calcite LuBO3 in R-3c by PBEsol, quasi-harmonic to first order → mean linear thermal expansivity at 300 K calculated with the PBEsol functional 3.6 ppm/°C, mean linear CTE (300–1000 K, PBEsol) 4.7 ppm/°C, average Grüneisen parameter at 300 K (PBEsol) 0.64, axial thermal expansivity αa at T = 300 K using the PBEsol functional -0.2 ppm/°C, b-axis coefficient of thermal expansion αb at 300 K calculated with PBEsol -0.2 ppm/°C, PBEsol linear thermal expansion coefficient along the c axis at 300 K 11.2 ppm/°C; vs expt.: linear thermal expansion coefficient = 11.69 10⁻⁶/K (along c, 293 K, high-temperature powder XRD), linear thermal expansion coefficient = -0.33 10⁻⁶/K (in the basal plane, 293 K, high-temperature powder XRD), linear thermal expansion coefficient = 13 10⁻⁶/K (calcite, along c)
La2Mn2O5 in #46, double counting: following, kelvin: 600 by PBEsol+DMFT at 600 K, paramagnetic → computed energy gap of the paramagnetic state from dynamical mean-field theory 1.9 eV, DMFT long-time local moment along one axis in the paramagnetic state, maximum over sites 4.8 Bohr magnetons, largest instantaneous local magnetic moment along one axis from DMFT 4.80 Bohr magnetons
K2ThF6 in #162 by PBE0 → formation enthalpy -3.70 eV per atom
sulvanite-type copper tantalum telluride by r²SCAN+rVV10 → computed energy gap 1.25 eV
LiMn4GaAs4 in #121 by r²SCAN+rVV10 → magnetization M 0.00 μB/atom
Ni3Mo2O8(SeO3) in P-1 by r²SCAN+U → volume 11.8 Å³/atom; vs expt.: volume = 11.78 Å³/atom (293 K, diffraction)
SiPNCl6 in #1 by r²SCAN+D4 → formation enthalpy -1.10 eV per atom
SrCdO2 in #166 by HSE06 → computed minimum vertical gap between the valence and conduction bands 3.71 eV
ordered MnSe0.25S0.75 in #44 by a study of an altermagnet's splitting in HSE06 (with r²SCAN's k-mesh correction) (remark: from a coarse k-mesh) → mean AM spin splitting at the HSE06 level 0.247 eV
Tl4CdTe3 in #45 by r²SCAN+rVV10 → magnetization M 0.00 μB/atom
CdV2O5Cl2 in #11 by r²SCAN+rVV10 → volume 16.8 Å³/atom
Gd3CuO6 in P-1 by r2SCAN (remark: the crystal is unstable) → energy required to liberate one O2 molecule 1.00 eV per molecule
Na5EuO4 in #111 by the free ion's multiplets → μ_eff (free f ion, 300 K) 3.1 Bohr magnetons
Cs3Y2Sb3 in #59 by r2SCAN → volume 45.0 Å³/atom
LiAlTiO4 in #74 by r2SCAN → K0 153 GPa
ZrOsP in #189, compare: mixture by LDA against the same mixture → formation energy with respect to competing phases (LDA) -22 meV per atom